Ba₄SrH₄(CN₂)₃ (#12)
functional: PBEsol ΔSCF, scaled to measurement
estimated E_abs (Ce³⁺, lowest 4f→5d): 3.11 eV

Al₃Ni₂La (#63), (100) face, non-spin-polarized
functional: r2SCAN
surface energy: 1.49 J/m2

Ru2Ir2Si3P (P21/c), (20-1) surface
functional: r2SCAN
work function Φ: 4.95 eV

Cs4MgO3 (P-1)
functional: r2SCAN+rVV10
heat of formation: -1.61 eV/atom

IrRu₇La₃BaB₈ (#2)
functional: r2SCAN
G: 58 GPa
modulus of elasticity: 156 GPa

Bi₂LaO₄Cl (#123), (001) face
functional: r2SCAN
remark: may be polar
surface energy: 0.98 J/m2

Sn₂OsCoNb₂ (#122)
functional: PBEsol
G: 59 GPa
modulus of elasticity: 160 GPa

Al₂PtY (#63)
functional: r2SCAN
mean energy for a set of vacant lattice sites: 2.16 eV

Ti2GeN4 (Fd-3m)
functional: r2SCAN
heat of formation: -1.12 eV/atom

Be₇Os₅Sm₆ (#193), (213̄0) face
functional: r2SCAN
surface energy: 1.26 J/m2

CoFe₆Ge (#123), (113) face
functional: r2SCAN
surface energy: 2.20 J/m2

zircon-type praseodymium orthovanadate
functional: r2SCAN
heat of formation: -3.25 eV/atom

Sc3ZrC3 (I4132)
functional: r2SCAN
theoretical density: 4.13 g/cm3
decomposition energy ΔEd (compound minus competing phases): 22 meV per atom
cohesion energy: 6.51 eV/atom
DOS at EF: 0.07 per eV per atom

GaZnRu₂Sc₄ (#123)
functional: r2SCAN
mean atomic volume: 17.3 A^3/atom

TaHfSi (#139)
functional: r2SCAN, harmonic
lowest zone-centre optical mode frequency calculated with r2SCAN (negative if imaginary): 104 1/cm
ω_max(Γ) (r2SCAN, no LO-TO splitting): 363 1/cm
ω_min at cell-doubling q-points (r2SCAN, negative if imaginary): 16 1/cm
max. imag. phonon freq. (r2SCAN, listed as negative, 0 if none): 0 1/cm
highest frequency in the r²SCAN phonon dispersion: 370 1/cm
first moment of the normalized r2SCAN phonon density of states: 202 1/cm

CrGa₂₀Y₁₁O₄₈ (#5)
functional: r2SCANh
remark: the magnetic order is undecided
magnetization M: 0.04 Bohr magnetons per atom

GaAl2N3 (Cmc21)
functional: r2SCAN+rVV10
bulk modulus K: 209 GPa

La₄K₅HO₈ (#2), site: La1
functional: PBEsol, at the ground state's structure
estimated energy of the trivalent cerium 5d state below the bottom of the conduction band: 0.99 eV

Bi₁₀Ge₄O₂₃ (#1)
functional: r2SCAN
magnetization M: 0.00 Bohr magnetons per atom

Al₇AgEr₈O₂₄ (#2), non-spin-polarized
functional: r2SCAN0
remark: 4f levels left out
calculated band gap Eg: 2.77 eV

Pt₅IrGe₃ (#119), (001) face
functional: RPBE
remark: on (001), next to Ge and Pt
RPBE activation energy for O₂ dissociation from the gas phase: 0.25 eV
RPBE energy barrier for O₂ dissociation from the molecularly adsorbed state: 0.48 eV
ETS for O₂ dissociation in RPBE: 0.25 eV
dissociative chemisorption energy of O₂ with fragments on neighbouring sites at the RPBE level: -1.46 eV

CaSbAsO₆ (#149)
functional: r2SCAN+rVV10
mean atomic volume: 12.3 A^3/atom

NbInO₃ (#160)
functional: r2SCAN
theoretical density: 6.19 g/cm3
decomposition energy ΔEd (compound minus competing phases): 179 meV per atom
cohesion energy: 5.63 eV/atom

orthorhombic silver(II) fluoride
functional: r2SCAN+rVV10
magnetization M: 0.00 Bohr magnetons per atom